Calculated properties

- MgNi3O4 (No. 166): PET-OMat-S (machine-learned potential) incompressibility 169 GPa
- LuIn2GaO6 (No. 146): PBEsol average electron effective mass 0.23 m_0
- Nb4CN3 (No. 164), -2.4% (11-20) biaxial strain: r2SCAN mean density of states in a window of roughly ±0.2 eV centred on EF 0.272 states/eV per atom
- ordered AlSe0.5S0.5, free-standing 2D crystal: LDA lowest optical-branch frequency at the BZ center (negative for an imaginary mode) 72.30 cm^-1
- ZrHf2TaSi8 (No. 21): r2SCAN formation enthalpy -0.47 eV atom⁻¹
- ordered Mg0.5Zn0.5GeO3 (No. 146): PBE+D3(BJ) (remark: doubtful: it includes the strain energy of another functional's geometry) formation enthalpy -1.85 eV atom⁻¹
- Cr3NiB6 (No. 38): PBE cell volume per atom 7.8 Å3/atom
- rock-salt TaC (Fm-3m), +0.75% biaxial strain in the (110) plane: PET-OMat-S (machine-learned potential) strain-induced change in total energy 2.265 meV atom⁻¹, avg. in-plane stress (+ = tension) 4.229 GPa
- spinel ZnIn2O4 (Fd-3m), -2% uniaxial strain along [110]: PBEsol calculated density 6.739 g cm⁻³, mean NN distance 2.060 Å, min. O–1NN distance 2.010 Å, d_max from O to its first coordination shell 2.190 Å, mean ε_trans 0.638 %
- Ba3SrNb2O9 (No. 164), uniaxially strained by +2% along [0001]: PBEsol cell length a 5.888 Å, cell parameter along the c axis 7.813 Å, calculated density 5.871 g cm⁻³, mean NN distance 2.162 Å, min. Sr–1NN distance 2.406 Å, d_max from Sr to its first coordination shell 2.406 Å
- cubic BaF2 (No. 225), -1% (110) biaxial strain: PBE (remark: without LO-TO splitting) highest phonon wavenumber at q = 0 (without LO–TO splitting) 243 cm^-1; vs experiment: unstrained BaF2 (fluorite, Fm-3m): highest zone-centre phonon 240.9 cm⁻¹ (single crystal, 300 K, Raman spectroscopy)
- AlLuO3 (P3m1): PBE cell volume per atom 12.2 Å3/atom